First-principles data

Sb₂FeGaO₆ in R3, rhombohedral | PBE (remark: not the ground state) | unit cell dimension a: 5.662 Å | unit-cell parameter c: 14.58 Å | crystallographic density Dx: 5.725 g/cc | average nearest-neighbor distance ⟨dNN⟩: 1.947 Å | average distance between Sb and its 3 nearest neighbours: 2.053 Å
VTeSe, 2D sheet, bilayer, one layer rotated by 180°, Se at the hollow site | PBE+D3(BJ) | unit cell dimension a: 3.424 Å | average nearest-neighbor distance ⟨dNN⟩: 2.552 Å | out-of-plane distance between the outermost atoms: 9.633 Å | interlayer separation d (center to center): 6.293 Å
WSeTe, 2D sheet, parallel bilayer, Te-on-Se stacking | rev-vdW-DF2 | unit cell dimension a: 3.415 Å | average nearest-neighbor distance ⟨dNN⟩: 2.615 Å | out-of-plane distance between the outermost atoms: 10.98 Å | interlayer separation d (center to center): 7.467 Å
CdBr₂, 2D sheet | rev-vdW-DF2 | unit cell dimension a: 4.001 Å | average nearest-neighbor distance ⟨dNN⟩: 2.801 Å | out-of-plane distance between the outermost atoms: 3.167 Å
ZrSeTe, 2D sheet, 180°-twisted bilayer, Se-on-Te stacking | PBE+D3(BJ) | unit cell dimension a: 3.819 Å | average nearest-neighbor distance ⟨dNN⟩: 2.752 Å | out-of-plane distance between the outermost atoms: 10.41 Å | interlayer separation d (center to center): 6.992 Å
AlCuPt₂ in P4/mmm, tetragonal | LDA | unit cell dimension a: 3.911 Å | unit-cell parameter c: 3.470 Å | crystallographic density Dx: 15.04 g/cc | average nearest-neighbor distance ⟨dNN⟩: 2.614 Å | average distance between Pt and its 12 nearest neighbours: 2.665 Å
InSe, 2D sheet | PBE+D3(BJ) | unit cell dimension a: 4.013 Å | average nearest-neighbor distance ⟨dNN⟩: 2.656 Å | out-of-plane distance between the outermost atoms: 5.384 Å
ordered GaSe₀.₅S₀.₅, 2D sheet, 180°-twisted bilayer, Se-on-S stacking | PBE+D3(BJ) | unit cell dimension a: 3.688 Å | average nearest-neighbor distance ⟨dNN⟩: 2.419 Å | out-of-plane distance between the outermost atoms: 13.23 Å | interlayer separation d (center to center): 8.483 Å
VS₂, 2D sheet, parallel bilayer, S-on-V stacking | PBE+D3(BJ) | unit cell dimension a: 3.129 Å | average nearest-neighbor distance ⟨dNN⟩: 2.333 Å | out-of-plane distance between the outermost atoms: 8.817 Å | interlayer separation d (center to center): 5.854 Å
ordered WSe₁.₅Te₀.₅ in P3m1, trigonal | PBE+D3(BJ) | unit cell dimension a: 3.333 Å | unit-cell parameter c: 13.03 Å | crystallographic density Dx: 9.699 g/cc | average nearest-neighbor distance ⟨dNN⟩: 2.570 Å | average distance between W and its 6 nearest neighbours: 2.585 Å
MoSTe, 2D sheet | r2SCAN+D3(BJ) | unit cell dimension a: 3.351 Å | average nearest-neighbor distance ⟨dNN⟩: 2.521 Å | out-of-plane distance between the outermost atoms: 3.358 Å
2H-Au | PBE | unit cell dimension a: 2.913 Å | unit-cell parameter c: 4.905 Å | crystallographic density Dx: 18.15 g/cc | average nearest-neighbor distance ⟨dNN⟩: 2.913 Å | average distance between Au and its 12 nearest neighbours: 2.943 Å [measured: a = 2.9, c = 4.88 Å (diffraction); Au (Fm-3m): density 19.3 g/cm³ (pure)]